{"compound": "Mg2SnSiN4", "space_group": "I-4", "system": "(100) surface, 9.5 Å film", "method": "PBEsol", "remark": "doubtful: it includes the strain energy of another functional's geometry", "specific surface energy [J m-2]": 2.94}
{"compound": "Hg2ZnSSe2", "space_group": "Cm", "system": "(010) surface, 6.3 Å film", "method": "PBEsol", "theoretical band-gap energy [eV]": 1.08}
{"compound": "RbNaH2O2", "space_group": "Pm", "system": "Ba_Rb, 1 out of 6", "method": "PBE", "energy of substitution [eV]": -1.42}
{"compound": "2H-BaCoO3", "system": "neutral V_Co, 30-site supercell, all Δμ = 0 relative to the elemental phases", "method": "PBE", "remark": "doubtful: it includes the strain energy of another functional's geometry", "ΔEf [eV]": 4.42}
{"compound": "B31 MnP(001)", "system": "11.7 Å thick film", "method": "LDA", "density of states within about 0.2 eV of the Fermi energy [states/eV per atom]": 0.602, "spin polarization P close to the Fermi level [%]": -37.04, "largest on-site spin moment [μ_B]": 2.622}
{"compound": "PtTe2", "space_group": "P-3m1", "system": "(10-10) surface, 7.0 Å film", "method": "WC", "WF [eV]": 4.96, "measured": "PtTe2 (1T, P-3m1): work function = 4.65 eV (single crystal, (001) face, ultraviolet photoelectron spectroscopy)"}
{"compound": "ordered In0.5Ga0.5Te", "system": "Zn_Ga in a sheet, 1 out of 9", "method": "MACE-MPA-0 (machine-learned potential)", "energy of substitution [eV]": 0.29}
{"compound": "D019 WCo3(0001)", "space_group": "P6_3/mmc", "system": "6.1 Å thick film", "method": "PBE", "WF [eV]": 5.07}
{"compound": "HfSiO4", "space_group": "F-43m", "method": "PBE", "V/N [Å³ per atom]": 23.8, "measured": "HfSiO4 (I41/amd): volume = 10.73 Å³/atom (diffraction)"}
{"compound": "TaNbV2O10", "space_group": "Pm", "method": "r²SCAN", "formation energy from the elements [eV per atom]": -2.66}
{"compound": "Zn6S5Se", "space_group": "P3m1", "method": "LDA", "theoretical largest energy gap near the Fermi level [eV]": 1.446, "theoretical energy gap between occupied and unoccupied states [eV]": 1.446}
{"compound": "MgCd2ZnSe4", "space_group": "P1", "system": "Bi_Cd (site 2 of 2), 1 out of 8", "method": "HSE06", "remark": "doubtful", "total magnetization of the cell [μ_B]": 1}